First-principles data

crystal, symmetry, case, theory, remark, result, experiment
ZrPt2S6, C2/m, "sheet, 1 layer", r²SCAN+D3(BJ)+SOC, doubtful: it includes the strain energy of another functional's geometry, heat of formation -0.83 eV per atom, -
FeCoPdNi, P4mm, "(110) surface, 3.6 Å film", vdW-DF-C09, doubtful, spin polarization near EF -60.93 %, -
YPdZn, P-62m, -, DFT-PBEsol, -, computed band gap 0.00 eV, -
Hg3SeTe2, "Imm2, #44", "zinc-on-mercury substitution (next to 2 Se and 2 Te), 1 in 15", DFT-HSE06, doubtful: it includes the strain energy of another functional's geometry, substitutional energy -0.72 eV, -
TiCoAl2(11-20) surface, "R-3m, #166", 4.1 Å film, PBEsol+DMFT, -, largest lasting magnetic moment of any d shell in the paramagnetic regime 0.907 μB; largest equal-time local magnetic moment of any d shell 1.766 μB; quasiparticle mass renormalization 2.332, -
La2IrO5, I-4, "N substituting for O (next to 1 Ir), 1 in 20", DFT-r2SCAN, -, electronic density of states near the Fermi level (within about 0.4 eV) 0.203 states/eV per atom; spin polarization near EF -1.74 %; cell spin magnetic moment 1 μB; max. atomic spin moment ms 1.162 μB, -
Ti4Al5(110) surface, "I4/mmm, #139", 6.1 Å film, PBEsol+DMFT, -, largest lasting magnetic moment of any d shell in the paramagnetic regime 0.441 μB; largest equal-time local magnetic moment of any d shell 1.738 μB; quasiparticle mass renormalization 1.391, -
Pt2Ni2Cu2Al9, P-3m1, "Sn substituting for Al (next to 6 Ni), 1 in 27", DFT-r2SCAN, -, cell length a 4.162 Å; cell parameter along the c axis 14.96 Å; ⟨d⟩ from the doped site to its 6 NNs 2.557 Å; change in cell volume per atom 1.085 %, -
B2 rhodium aluminide, -, "lithium-on-rhodium substitution, 1 in 32", DFT-HSE06, -, electronic density of states near the Fermi level (within about 0.4 eV) 0.177 states/eV per atom, -
wurtzite CdO, P63mc, -, r²SCAN+SOC, -, volume per atom 16.2 Å3/atom, CdO (Fm-3m): volume = 12.95 Å³/atom (diffraction)
CsRb3Pd2Se4, "Cm, #8", -, DFT-r2SCAN, -, volume per atom 30.4 Å3/atom, -
NbAu2, "P6/mmm, #191", "tin-on-gold substitution, 1 in 18", DFT-HSE06, doubtful, substitutional energy 0.92 eV, -
KCaAs, P4/nmm, -, PET-OMAD-S (machine-learned potential), -, lowest zone-center optical phonon frequency (negative if imaginary) 47.24 cm-1, -
Rh2O3(II)-type Fe2O3, Pbcn, "(100) surface, 6.9 Å film", DFT-HSE06, -, magnetic moment 2.00 Bohr magnetons per atom, -
TiZnGa, "P-6m2, #187", "neutral gallium antisite on the zinc site, 36-atom cell, from the pure elements", DFT-PBEsol, -, E_f -0.17 eV, -
Ti2VSi2Ge, "Cmmm, #65", -, r²SCAN+rVV10, -, heat of formation -0.45 eV per atom, -
Sr6TeSe2I6, "C2/m, #12", -, HSE06+D3, -, enthalpy of mixing ΔH_mix from the R-3m end members Sr2TeI2 and Sr2SeI2 4.974 meV per atom, -
Ti4Rh3, "R-3, #148", "neutral titanium vacancy (next to 8 Ti), 28-atom cell", HISS, -, electronic density of states near the Fermi level (within about 0.4 eV) 0.763 states/eV per atom, -
NbMoCoAl9, P312, -, DFT-HSE06, -, electronic density of states near the Fermi level (within about 0.4 eV) 0.393 states/eV per atom, -
MoVSe2Te2, "P-6m2, #187", -, r²SCAN+D3(BJ), -, electronic density of states near the Fermi level (within about 0.4 eV) 0.405 states/eV per atom; spin polarization near EF 20.93 %; max. atomic spin moment ms 1.268 μB, -
Mg2TaN3, "C2/m, #12", "zirconium-on-tantalum substitution, 1 in 6", DFT (LDA), doubtful: it includes the strain energy of another functional's geometry, substitutional energy 0.71 eV, -
MgVF6, "R-3, #148", "neutral interstitial fluorine, 32-atom cell, from the pure elements", DFT-PBEsol, -, E_f -1.02 eV, -
Sn2SSe3, "Pmn21, #31", "two-dimensional crystal, 1 layer", HSE06+D3, -, computed band gap 1.60 eV, -
Ba2PbBr3I3, "P-62m, #189", -, AM05, -, c33 39.82 GPa; c44 17.85 GPa; largest normal-mode wavenumber at the simulation cell's Brillouin-zone center 125.7 cm-1; Poisson's ratio (Voigt–Reuss–Hill average) 0.294; longitudinal acoustic velocity (polycrystalline average) 2.921 km s⁻¹; transverse acoustic velocity vT in polycrystalline form 1.578 km s⁻¹, -